First-principles data

Br5 In2 K3 (I4/mmm, no. 139); HSE06 hybrid DFT; calculated direct gap Eg,dir: 2.517 eV
C1 N5 V6 (P-3m1, no. 164); r2SCAN+SOC; V/N: 8.7 Å³/atom
Ba1 Mg1 P2 Sr1 (Cm, no. 8); GGA-PBEsol; V/N: 27.9 Å³/atom
SrHN (I4mm); optB88-vdW; lowest ω_opt(Γ) (< 0 if imaginary): 218.6 cm-1
As4 Rh4 S3 Se1 (R3, no. 146); GGA-PBEsol; mean clamped-ion dielectric constant: 19.40; mean long-wavelength refractive index: 4.405
alpha-BeO, -1.5% biaxial strain in the (11-20) plane; PBE0; calculated direct gap Eg,dir: 10.50 eV [lab value: unstrained BeO (P63mc): band gap 10.4 eV]
Hf2ZrC (C2/m); r2SCAN+SOC; DOS near EF (about ±0.4 eV): 0.778 states/eV per atom; mixing energy relative to Zr3C and Hf3C in the Immm structure: 14.56 meV atom⁻¹
B3 N2 P1 (I-4m2, no. 119), at 3 GPa; PET-MAD-S 1.6 (machine-learned potential); V/N: 7.5 Å³/atom
Ga1 O1 (Imm2, no. 44), -1% uniaxial strain along [010]; revPBE0; calculated direct gap Eg,dir: 3.603 eV
Al1 Ir1 Mg1 Ti1 (F-43m, no. 216); PBEsol+DMFT; largest screened d-shell local moment in the paramagnetic phase: 0.051 μB; largest instantaneous d-shell magnetic moment: 1.636 μB
Ba1 Ca1 Ni1 (P21/m, no. 11), -1% uniaxial strain along [100]; r2SCAN+rVV10; V/N: 34.3 Å³/atom
Cu2 K2 S4 Th1 (C2/m, no. 12), at 6 GPa; HISS; lowest ω_opt(Γ) (< 0 if imaginary): 84.48 cm-1
Ba1 La1 Pt4 (F-43m, no. 216); LDA (VWN); calculated band gap: 0.00 eV
Ta2Ni3Ir (R-3m), on the lattice of Ta2CoNi3; HSE06 hybrid DFT; calculated band gap: 0.00 eV
SbSI (C2/m); HSE06+D3(BJ); lowest ω_opt(Γ) (< 0 if imaginary): 34.07 cm-1
Al2 Ca1 Te4 (P4/nbm, no. 125), -1% biaxial strain in the (001) plane; WC; V/N: 29.7 Å³/atom
BaHfIrAl (F-43m); vdW-DF3-opt1 (remark: without LO-TO splitting); highest phonon wavenumber at q = 0 (without LO–TO splitting): 233 cm-1
Au1 Ti1 Zr1 (I4mm, no. 107); GGA-PBEsol; elastic stiffness c33: 180.8 GPa; elastic stiffness c44: 72.83 GPa; direction-averaged Drude plasma frequency: 3.403 eV; in-plane Drude plasma frequency: 3.409 eV; Drude plasma energy ħω_p along the c axis: 3.390 eV; ⟨ρλ⟩ (orientational average): 19.59 10⁻¹⁶ Ω m²
Mg1 O4 Sr1 (C2, no. 5); PET-MAD-S 1.6 (machine-learned potential); V/N: 12.2 Å³/atom
MgNbNi2 (P4/mmm); DFT-LDA (remark: doubtful); DOS near EF (about ±0.2 eV): 0.578 states/eV per atom; avg. Fermi velocity vF: 3.922 10⁵ m/s
Ag1 Au5 (Cmmm, no. 65), +1% uniaxial strain along [010], other dimensions held; r2SCAN meta-GGA; DOS near EF (about ±0.2 eV): 0.266 states/eV per atom; ΔE vs. the undeformed cell: 0.844 meV atom⁻¹; σ (uniaxial, tension positive): 1.597 GPa
Au1 Ba2 O4 Sc1 (P4/mmm, no. 123), on the lattice of Ba2ScAgO4; r2SCAN0; calculated direct gap Eg,dir: 4.094 eV
GdAsO4 (I41/amd), +3.38% shear strain between [110] and [001]; HSE06 hybrid DFT; largest atomic spin magnetic moment: 6.946 μB; ΔE vs. the undeformed cell: 2.825 meV atom⁻¹; τ: 1.968 GPa
Cl2 Fe2 O1 S2 Sr2 (I4/mmm, no. 139), -1% uniaxial strain along [001]; GGA-PBEsol; DOS near EF (about ±0.2 eV): 0.444 states/eV per atom; spin polarization near the Fermi level: -56.97 %; largest atomic spin magnetic moment: 3.344 μB; ΔE vs. the undeformed cell: 0.530 meV atom⁻¹; σ (uniaxial, tension positive): -0.863 GPa
Ag1 Cu1 Fr2 Se4 Ti1 (C222, no. 21); HSE06 hybrid DFT; E_f: -1.08 eV/atom
In3Ga3SSe5 (Cm), +0.5% biaxial strain in the (001) plane; SevenNet-0+D3(BJ) (machine-learned potential); lowest ω_opt(Γ) (< 0 if imaginary): 34.49 cm-1
Al1 In1 S4 Zn1 (I-4, no. 82); GGA-PBEsol; elastic stiffness c13: 34.44 GPa; elastic stiffness c33: 59.92 GPa; elastic stiffness c44: 35.16 GPa; VRH Poisson's ratio: 0.263; speed of sound (longitudinal, polycrystalline): 4.507 km s⁻¹; isotropic aggregate VS: 2.557 km s⁻¹
Ca2 Ge2 La4 N1 O1 (I4/mmm, no. 139); r2SCAN meta-GGA (remark: without LO-TO splitting); highest phonon wavenumber at q = 0 (without LO–TO splitting): 391 cm-1
Cr1 W5 (P4/mmm, no. 123); HISS; lowest ω_opt(Γ) (< 0 if imaginary): 95.81 cm-1
ScVB4 (P6/mmm); GGA-PBEsol; elastic stiffness c33: 442.9 GPa; elastic stiffness c44: 248.3 GPa; direction-averaged Drude plasma frequency: 3.833 eV; in-plane Drude plasma frequency: 4.247 eV; Drude plasma energy ħω_p along the c axis: 2.827 eV; ⟨ρλ⟩ (orientational average): 16.84 10⁻¹⁶ Ω m²
O3 Pb1 Zr1 (Imma, no. 74); r2SCAN+rVV10; V/N: 14.0 Å³/atom [lab value: O3 Pb1 Zr1 (Pbam): volume 14.25 Å³/atom (300 K, diffraction)]
C1 Sc3 Si1 (Pm-3m, no. 221); GGA-PBEsol; E_f: -0.74 eV/atom